DFT results

MgRh2S4 [Fd-3m], temperature: 300 by Boltzmann equation in the hybrid HSE06 => mean lattice thermal conductivity in HSE06 at 300 K 31.1 W/(m K), lattice thermal conductivity in its worst direction at 300 K by the Boltzmann equation in HSE06 31.12 W/(m K), ratio of the best direction's lattice thermal conductivity to the worst's at 300 K by the Boltzmann equation in HSE06 1.00, mean width of the phonons, as a share of their frequency, at 300 K by the Boltzmann equation in HSE06 0.34 %, share of the lattice thermal conductivity that is tunnelling between modes at 300 K by the Boltzmann equation in HSE06 0.92 %
Mg2SeS [P-4m2], temperature: 300 by Boltzmann equation in the hybrid HSE06 => mean lattice thermal conductivity in HSE06 at 300 K 19.8 W/(m K), lattice thermal conductivity in its worst direction at 300 K by the Boltzmann equation in HSE06 16.62 W/(m K), ratio of the best direction's lattice thermal conductivity to the worst's at 300 K by the Boltzmann equation in HSE06 1.28, mean width of the phonons, as a share of their frequency, at 300 K by the Boltzmann equation in HSE06 0.73 %, share of the lattice thermal conductivity that is tunnelling between modes at 300 K by the Boltzmann equation in HSE06 0.35 %
chalcopyrite SnZnN2, temperature: 300 by Boltzmann equation in the hybrid HSE06 => mean lattice thermal conductivity in HSE06 at 300 K 47.2 W/(m K), lattice thermal conductivity in its worst direction at 300 K by the Boltzmann equation in HSE06 44.57 W/(m K), ratio of the best direction's lattice thermal conductivity to the worst's at 300 K by the Boltzmann equation in HSE06 1.18, mean width of the phonons, as a share of their frequency, at 300 K by the Boltzmann equation in HSE06 0.42 %, share of the lattice thermal conductivity that is tunnelling between modes at 300 K by the Boltzmann equation in HSE06 0.71 %
Ta4Cu2O11 [C2/c], temperature: 300 by Boltzmann equation in the hybrid HSE06 => mean lattice thermal conductivity in HSE06 at 300 K 2.63 W/(m K), mean width of the phonons, as a share of their frequency, in HSE06 at 300 K 2.9 %, share of the lattice thermal conductivity that is tunnelling between modes at 300 K by the Boltzmann equation in HSE06 24.56 %
CuIrO2 [R-3m], temperature: 300 by Boltzmann equation in the hybrid HSE06 => mean lattice thermal conductivity in HSE06 at 300 K 102.6 W/(m K), lattice thermal conductivity in its worst direction at 300 K by the Boltzmann equation in HSE06 70.71 W/(m K), ratio of the best direction's lattice thermal conductivity to the worst's at 300 K by the Boltzmann equation in HSE06 1.68, mean width of the phonons, as a share of their frequency, at 300 K by the Boltzmann equation in HSE06 0.22 %, share of the lattice thermal conductivity that is tunnelling between modes at 300 K by the Boltzmann equation in HSE06 0.07 %
CoCs2TeO6 [P-3m1], temperature: 300 by Boltzmann equation in the hybrid HSE06 (remark: without scattering by spins) => mean lattice thermal conductivity in HSE06 at 300 K 4.58 W/(m K), lattice thermal conductivity in its worst direction at 300 K by the Boltzmann equation in HSE06 0.87 W/(m K), ratio of the best direction's lattice thermal conductivity to the worst's at 300 K by the Boltzmann equation in HSE06 13.77
AlGaP2 [P-4m2], temperature: 300 by Boltzmann equation in the hybrid HSE06 => mean lattice thermal conductivity in HSE06 at 300 K 54.0 W/(m K), lattice thermal conductivity in its worst direction at 300 K by the Boltzmann equation in HSE06 45.14 W/(m K), ratio of the best direction's lattice thermal conductivity to the worst's at 300 K by the Boltzmann equation in HSE06 1.29, mean width of the phonons, as a share of their frequency, at 300 K by the Boltzmann equation in HSE06 0.50 %, share of the lattice thermal conductivity that is tunnelling between modes at 300 K by the Boltzmann equation in HSE06 0.00 %
CuHoO3 [Pnma], temperature: 300 by Boltzmann equation in the hybrid HSE06 => mean lattice thermal conductivity in HSE06 at 300 K 7.82 W/(m K), lattice thermal conductivity in its worst direction at 300 K by the Boltzmann equation in HSE06 5.20 W/(m K), ratio of the best direction's lattice thermal conductivity to the worst's at 300 K by the Boltzmann equation in HSE06 2.20, mean width of the phonons, as a share of their frequency, in HSE06 at 300 K 1.5 %, share of the lattice thermal conductivity that is tunnelling between modes at 300 K by the Boltzmann equation in HSE06 3.61 %
cubic SnBaO3 [Pm-3m], temperature: 300 by Boltzmann equation in the hybrid HSE06 => mean lattice thermal conductivity in HSE06 at 300 K 8 W/(m K), lattice thermal conductivity in its worst direction at 300 K by the Boltzmann equation in HSE06 8.01 W/(m K), ratio of the best direction's lattice thermal conductivity to the worst's at 300 K by the Boltzmann equation in HSE06 1.00, mean width of the phonons, as a share of their frequency, at 300 K by the Boltzmann equation in HSE06 2.39 %, share of the lattice thermal conductivity that is tunnelling between modes at 300 K by the Boltzmann equation in HSE06 3.64 %; vs measured: thermal conductivity = 13.2 W/(m K) (single crystal, 300 K, 3-omega)
delafossite CuInO2 [R-3m], temperature: 300 by Boltzmann equation in the hybrid HSE06 => mean lattice thermal conductivity in HSE06 at 300 K 31.9 W/(m K), lattice thermal conductivity in its worst direction at 300 K by the Boltzmann equation in HSE06 26.83 W/(m K), ratio of the best direction's lattice thermal conductivity to the worst's at 300 K by the Boltzmann equation in HSE06 1.56, mean width of the phonons, as a share of their frequency, at 300 K by the Boltzmann equation in HSE06 1.10 %, share of the lattice thermal conductivity that is tunnelling between modes at 300 K by the Boltzmann equation in HSE06 0.00 %
Mg12Se2S21 [P3], temperature: 300 by Boltzmann equation in the hybrid HSE06 => mean lattice thermal conductivity in HSE06 at 300 K 1.62 W/(m K), lattice thermal conductivity in its worst direction at 300 K by the Boltzmann equation in HSE06 1.61 W/(m K), ratio of the best direction's lattice thermal conductivity to the worst's at 300 K by the Boltzmann equation in HSE06 1.01, mean width of the phonons, as a share of their frequency, at 300 K by the Boltzmann equation in HSE06 3.10 %, share of the lattice thermal conductivity that is tunnelling between modes at 300 K by the Boltzmann equation in HSE06 41.12 %
BeB2O4 [R-3], temperature: 300 by Boltzmann equation in the hybrid HSE06 => mean lattice thermal conductivity in HSE06 at 300 K 100.1 W/(m K), lattice thermal conductivity in its worst direction at 300 K by the Boltzmann equation in HSE06 83.62 W/(m K), ratio of the best direction's lattice thermal conductivity to the worst's at 300 K by the Boltzmann equation in HSE06 1.59, mean width of the phonons, as a share of their frequency, at 300 K by the Boltzmann equation in HSE06 0.21 %, share of the lattice thermal conductivity that is tunnelling between modes at 300 K by the Boltzmann equation in HSE06 1.15 %
CuCs3SiTe3Se [Cm], temperature: 300 by Boltzmann equation in the hybrid HSE06 => mean lattice thermal conductivity in HSE06 at 300 K 0.26 W/(m K), lattice thermal conductivity in its worst direction at 300 K by the Boltzmann equation in HSE06 0.19 W/(m K), ratio of the best direction's lattice thermal conductivity to the worst's at 300 K by the Boltzmann equation in HSE06 2.01, mean width of the phonons, as a share of their frequency, at 300 K by the Boltzmann equation in HSE06 6.63 %, share of the lattice thermal conductivity that is tunnelling between modes at 300 K by the Boltzmann equation in HSE06 25.82 %
Ni2(SeO3)F2 [Pnma], temperature: 300 by Boltzmann equation in the hybrid HSE06 (remark: without scattering by spins) => mean lattice thermal conductivity in HSE06 at 300 K 6.22 W/(m K), lattice thermal conductivity in its worst direction at 300 K by the Boltzmann equation in HSE06 5.25 W/(m K), ratio of the best direction's lattice thermal conductivity to the worst's at 300 K by the Boltzmann equation in HSE06 1.47
SnAu2BaTe4 [C2221], temperature: 300 by Boltzmann equation in the hybrid HSE06 => mean lattice thermal conductivity in HSE06 at 300 K 0.38 W/(m K), lattice thermal conductivity in its worst direction at 300 K by the Boltzmann equation in HSE06 0.28 W/(m K), ratio of the best direction's lattice thermal conductivity to the worst's at 300 K by the Boltzmann equation in HSE06 2.04, mean width of the phonons, as a share of their frequency, at 300 K by the Boltzmann equation in HSE06 4.09 %, share of the lattice thermal conductivity that is tunnelling between modes at 300 K by the Boltzmann equation in HSE06 21.23 %
ZrGa2ZnN4 [P3m1], temperature: 300 by Boltzmann equation in the hybrid HSE06 => mean lattice thermal conductivity in HSE06 at 300 K 21.2 W/(m K), lattice thermal conductivity in its worst direction at 300 K by the Boltzmann equation in HSE06 14.27 W/(m K), ratio of the best direction's lattice thermal conductivity to the worst's at 300 K by the Boltzmann equation in HSE06 1.73, mean width of the phonons, as a share of their frequency, at 300 K by the Boltzmann equation in HSE06 1.37 %, share of the lattice thermal conductivity that is tunnelling between modes at 300 K by the Boltzmann equation in HSE06 0.82 %
ZnCu8Pb3O8 [P2], temperature: 300 by Boltzmann equation in the hybrid HSE06 => mean lattice thermal conductivity in HSE06 at 300 K 2.79 W/(m K), lattice thermal conductivity in its worst direction at 300 K by the Boltzmann equation in HSE06 2.31 W/(m K), ratio of the best direction's lattice thermal conductivity to the worst's at 300 K by the Boltzmann equation in HSE06 1.45, mean width of the phonons, as a share of their frequency, at 300 K by the Boltzmann equation in HSE06 2.07 %, share of the lattice thermal conductivity that is tunnelling between modes at 300 K by the Boltzmann equation in HSE06 8.78 %
AlScTeO6 [P42nm], temperature: 300 by Boltzmann equation in the hybrid HSE06 => mean lattice thermal conductivity in HSE06 at 300 K 16.6 W/(m K), lattice thermal conductivity in its worst direction at 300 K by the Boltzmann equation in HSE06 16.13 W/(m K), ratio of the best direction's lattice thermal conductivity to the worst's at 300 K by the Boltzmann equation in HSE06 1.10, mean width of the phonons, as a share of their frequency, at 300 K by the Boltzmann equation in HSE06 1.06 %, share of the lattice thermal conductivity that is tunnelling between modes at 300 K by the Boltzmann equation in HSE06 2.62 %
Sc2MgO4 [Fd-3m], temperature: 300 by Boltzmann equation in the hybrid HSE06 => mean lattice thermal conductivity in HSE06 at 300 K 23.1 W/(m K), lattice thermal conductivity in its worst direction at 300 K by the Boltzmann equation in HSE06 23.13 W/(m K), ratio of the best direction's lattice thermal conductivity to the worst's at 300 K by the Boltzmann equation in HSE06 1.00, mean width of the phonons, as a share of their frequency, at 300 K by the Boltzmann equation in HSE06 1.10 %, share of the lattice thermal conductivity that is tunnelling between modes at 300 K by the Boltzmann equation in HSE06 2.93 %
AlSiCN [P3m1], temperature: 300 by Boltzmann equation in the hybrid HSE06 => mean lattice thermal conductivity in HSE06 at 300 K 313.5 W/(m K), lattice thermal conductivity in its worst direction at 300 K by the Boltzmann equation in HSE06 240.40 W/(m K), ratio of the best direction's lattice thermal conductivity to the worst's at 300 K by the Boltzmann equation in HSE06 1.46, mean width of the phonons, as a share of their frequency, at 300 K by the Boltzmann equation in HSE06 0.19 %, share of the lattice thermal conductivity that is tunnelling between modes at 300 K by the Boltzmann equation in HSE06 0.02 %
BeSiN2 [P-4m2], temperature: 300 by Boltzmann equation in the hybrid HSE06 => mean lattice thermal conductivity in HSE06 at 300 K 284.0 W/(m K), lattice thermal conductivity in its worst direction at 300 K by the Boltzmann equation in HSE06 182.16 W/(m K), ratio of the best direction's lattice thermal conductivity to the worst's at 300 K by the Boltzmann equation in HSE06 1.84, mean width of the phonons, as a share of their frequency, at 300 K by the Boltzmann equation in HSE06 0.13 %, share of the lattice thermal conductivity that is tunnelling between modes at 300 K by the Boltzmann equation in HSE06 0.03 %
X1-Nd2SiO5, temperature: 300 by Boltzmann equation in the hybrid HSE06 => mean lattice thermal conductivity in HSE06 at 300 K 3.39 W/(m K), lattice thermal conductivity in its worst direction at 300 K by the Boltzmann equation in HSE06 2.82 W/(m K), ratio of the best direction's lattice thermal conductivity to the worst's at 300 K by the Boltzmann equation in HSE06 1.42, mean width of the phonons, as a share of their frequency, in HSE06 at 300 K 2.5 %, share of the lattice thermal conductivity that is tunnelling between modes at 300 K by the Boltzmann equation in HSE06 14.36 %; vs measured: thermal conductivity = 2.26 W/(m K) (polycrystal, 295 K, hot disk)
Ti2PbO5 [Pbam], temperature: 300 by Boltzmann equation in the hybrid HSE06 => mean lattice thermal conductivity in HSE06 at 300 K 2.14 W/(m K), lattice thermal conductivity in its worst direction at 300 K by the Boltzmann equation in HSE06 1.76 W/(m K), ratio of the best direction's lattice thermal conductivity to the worst's at 300 K by the Boltzmann equation in HSE06 1.53, mean width of the phonons, as a share of their frequency, in HSE06 at 300 K 5.1 %, share of the lattice thermal conductivity that is tunnelling between modes at 300 K by the Boltzmann equation in HSE06 39.05 %
Pb2TiO6 [P42/mnm], temperature: 300 by Boltzmann equation in the hybrid HSE06 => mean lattice thermal conductivity in HSE06 at 300 K 6.2 W/(m K), lattice thermal conductivity in its worst direction at 300 K by the Boltzmann equation in HSE06 6.21 W/(m K), ratio of the best direction's lattice thermal conductivity to the worst's at 300 K by the Boltzmann equation in HSE06 1.01, mean width of the phonons, as a share of their frequency, at 300 K by the Boltzmann equation in HSE06 3.36 %, share of the lattice thermal conductivity that is tunnelling between modes at 300 K by the Boltzmann equation in HSE06 9.62 %
PtSnO4 [Cmmm], temperature: 300 by Boltzmann equation in the hybrid HSE06 => mean lattice thermal conductivity in HSE06 at 300 K 55.7 W/(m K), lattice thermal conductivity in its worst direction at 300 K by the Boltzmann equation in HSE06 34.94 W/(m K), ratio of the best direction's lattice thermal conductivity to the worst's at 300 K by the Boltzmann equation in HSE06 2.62, mean width of the phonons, as a share of their frequency, at 300 K by the Boltzmann equation in HSE06 0.52 %, share of the lattice thermal conductivity that is tunnelling between modes at 300 K by the Boltzmann equation in HSE06 0.29 %
PdCaO3 [Cmcm], temperature: 300 by Boltzmann equation in the hybrid HSE06 => mean lattice thermal conductivity in HSE06 at 300 K 24.7 W/(m K), lattice thermal conductivity in its worst direction at 300 K by the Boltzmann equation in HSE06 12.16 W/(m K), ratio of the best direction's lattice thermal conductivity to the worst's at 300 K by the Boltzmann equation in HSE06 3.38, mean width of the phonons, as a share of their frequency, at 300 K by the Boltzmann equation in HSE06 0.72 %, share of the lattice thermal conductivity that is tunnelling between modes at 300 K by the Boltzmann equation in HSE06 0.94 %
AlGaF6 [R-3], temperature: 300 by Boltzmann equation in the hybrid HSE06 => mean lattice thermal conductivity in HSE06 at 300 K 8.7 W/(m K), lattice thermal conductivity in its worst direction at 300 K by the Boltzmann equation in HSE06 7.90 W/(m K), ratio of the best direction's lattice thermal conductivity to the worst's at 300 K by the Boltzmann equation in HSE06 1.31, mean width of the phonons, as a share of their frequency, at 300 K by the Boltzmann equation in HSE06 1.83 %, share of the lattice thermal conductivity that is tunnelling between modes at 300 K by the Boltzmann equation in HSE06 4.91 %
Cs2TiSnW2O16As2 [P1], temperature: 300 by Boltzmann equation in the hybrid HSE06 => mean lattice thermal conductivity in HSE06 at 300 K 0.68 W/(m K), lattice thermal conductivity in its worst direction at 300 K by the Boltzmann equation in HSE06 0.29 W/(m K), ratio of the best direction's lattice thermal conductivity to the worst's at 300 K by the Boltzmann equation in HSE06 3.16, mean width of the phonons, as a share of their frequency, at 300 K by the Boltzmann equation in HSE06 6.45 %, share of the lattice thermal conductivity that is tunnelling between modes at 300 K by the Boltzmann equation in HSE06 48.38 %
Pt2GeP2S [P21], temperature: 300 by Boltzmann equation in the hybrid HSE06 => mean lattice thermal conductivity in HSE06 at 300 K 45.3 W/(m K), lattice thermal conductivity in its worst direction at 300 K by the Boltzmann equation in HSE06 44.49 W/(m K), ratio of the best direction's lattice thermal conductivity to the worst's at 300 K by the Boltzmann equation in HSE06 1.04, mean width of the phonons, as a share of their frequency, at 300 K by the Boltzmann equation in HSE06 0.17 %, share of the lattice thermal conductivity that is tunnelling between modes at 300 K by the Boltzmann equation in HSE06 0.11 %
Al2MgSiN4 [I-42m], temperature: 300 by Boltzmann equation in the hybrid HSE06 => mean lattice thermal conductivity in HSE06 at 300 K 121.6 W/(m K), lattice thermal conductivity in its worst direction at 300 K by the Boltzmann equation in HSE06 116.33 W/(m K), ratio of the best direction's lattice thermal conductivity to the worst's at 300 K by the Boltzmann equation in HSE06 1.07, mean width of the phonons, as a share of their frequency, at 300 K by the Boltzmann equation in HSE06 0.23 %, share of the lattice thermal conductivity that is tunnelling between modes at 300 K by the Boltzmann equation in HSE06 0.15 %
HgMgSe2 [I-42d], temperature: 300 by Boltzmann equation in the hybrid HSE06 => mean lattice thermal conductivity in HSE06 at 300 K 1.26 W/(m K), lattice thermal conductivity in its worst direction at 300 K by the Boltzmann equation in HSE06 1.23 W/(m K), ratio of the best direction's lattice thermal conductivity to the worst's at 300 K by the Boltzmann equation in HSE06 1.08, mean width of the phonons, as a share of their frequency, at 300 K by the Boltzmann equation in HSE06 3.83 %, share of the lattice thermal conductivity that is tunnelling between modes at 300 K by the Boltzmann equation in HSE06 7.70 %
PtSiS [Pca21], temperature: 300 by Boltzmann equation in the hybrid HSE06 => mean lattice thermal conductivity in HSE06 at 300 K 40.7 W/(m K), lattice thermal conductivity in its worst direction at 300 K by the Boltzmann equation in HSE06 31.42 W/(m K), ratio of the best direction's lattice thermal conductivity to the worst's at 300 K by the Boltzmann equation in HSE06 1.53, mean width of the phonons, as a share of their frequency, at 300 K by the Boltzmann equation in HSE06 0.21 %, share of the lattice thermal conductivity that is tunnelling between modes at 300 K by the Boltzmann equation in HSE06 0.13 %